First-principles data

Ir substituting for Rh in Sc3Rh2In3 (P-62m) (1 in 6) was studied in rev-vdW-DF2, where its density of states within about 0.4 eV of the Fermi level equals 0.627 states/eV per atom. Within r2SCAN meta-GGA, δ-titanium(III) nitride is found to have a volume of 9.5 Å³/atom. As measured, TiN (Fm-3m) has a volume of 9.49 Å³/atom (diffraction). Within r2SCAN+D3(BJ)-ATM, the (100) surface of Sr2CuOsO6 (I4/m) (10.7 Å film) (remark: doubtful: it includes the strain energy of another functional's geometry) is found to have a surface energy of 1.10 J/m2. Within PBEsol+D3(BJ), In3Se4 (P-43m, No. 215) is found to have a formation energy of -0.36 eV/atom. CaLaRh4In2 (P-6m2, No. 187) was studied in PET-OMAD-S (machine-learned potential), where its volume equals 19.7 Å³/atom. Within DFT-LDA, the point defect Cu_{In}^{0} (12-fold site) in YCuIn5 (P4/mmm, No. 123) (28-atom cell, chemical potentials of the pure elements) (remark: doubtful) is found to have a formation energy of 0.58 eV. The point defect Ni_{Co} (site 2 of 3) in Co5Al4Ge (P4/mmm, No. 123) (site fraction 1/20) was studied in r2SCAN meta-GGA (remark: doubtful: it includes the strain energy of another functional's geometry), where its substitution energy equals -0.28 eV. a Ti6Ga2O(111) slab (Fm-3m, No. 225) (13.9 Å slab) was studied in MACE-MPA-0 (machine-learned potential), where its surface energy equals 2.05 J/m2. Within r2SCAN+SOC, a rocksalt yttrium monosulphide(001) slab (Fm-3m, No. 225) (10.9 Å slab) (remark: doubtful: it includes the strain energy of another functional's geometry) is found to have a surface energy of 0.71 J/m2. Within PBEsol+DMFT, Hf2VPtSe6Te2 (Pm, No. 6) is found to have a largest lasting moment of a d shell in the paramagnet of 1.714 μB, a largest instantaneous moment of a d shell of 2.268 μB and a mass enhancement of the quasiparticles of 2.588. a Ta2Mo2CN(11-20) slab (P-3m1, No. 164) (9.3 Å slab) was studied in GGA-PBEsol, where its work function equals 3.96 eV. Within optPBE-vdW, the point defect V_{Al}^{0} (site 3 of 4) in WMoPtAl9 (P312, No. 149) (36-atom cell, chemical potentials of the pure elements) is found to have a formation energy of 1.49 eV. Within HSE06 hybrid DFT, a Ba2BiNbO6(010) slab (C2/m, No. 12) (6.0 Å slab) is found to have an ionization potential of 6.28 eV. Within HISS, the (010) surface of Hf2TiIrO8 (Cmm2) (10.1 Å film) is found to have a work function of 6.30 eV. Within r2SCAN meta-GGA, Y8Sb3PTe4 (R-3m, No. 166) is found to have a lattice constant a of 8.647 Å and a lattice constant c of 21.38 Å. The point defect V_{Hf}^{0} (10-fold site) in Hf2FeSi2 (C2/m, No. 12) (30-atom supercell) was studied in GGA-PBEsol, where its density of states within about 0.4 eV of the Fermi level equals 0.619 states/eV per atom. Within HSE06 hybrid DFT, Rb2YScS4 (P-3m1) is found to have an electron effective mass of 0.64 m_e. Within GGA-PBEsol, a (10-10) film of Zr2CoGa3 (about 9 Å thick (on the ordered crystal's own axes), with Al for the outermost Ga) is found to have a work function of 3.77 eV. zirconium titanate (Pmn2_1, No. 31) was studied in r2SCAN meta-GGA, where its volume equals 12.8 Å³/atom. Within HSE06+D3, a sheet of YInI6 (C2) (1 layer) is found to have an ionization potential of 7.17 eV. Within MACE-MPA-0 (machine-learned potential), a cubic ceric oxide(111) slab (12.5 Å slab) is found to have a surface energy of 0.58 J/m2. When CeO2 (Fm-3m) is measured, the mean surface energy is 1.16 J/m² (surface enthalpy, anhydrous surface, averaged over facets, calorimetry on nanoparticles). a Mg2RhSi(10-10) slab (P6_3/mmc, No. 194) (10.8 Å slab) was studied in HSE06 hybrid DFT (remark: doubtful), where its density of states within about 0.2 eV of the Fermi level equals 0.316 states/eV per atom. a Pd2Au3Sn2(100) slab (C2/m, No. 12) (9.2 Å slab) was studied in r2SCAN+SOC (remark: doubtful), where its density of states within about 0.2 eV of the Fermi level equals 0.274 states/eV per atom. Within SOGGA11, the point defect Ag_{Au} (next to 12 Au) in RhAu7 (Fm-3m, No. 225) (site fraction 1/28) (remark: doubtful: it includes the strain energy of another functional's geometry) is found to have a substitution energy of -0.23 eV.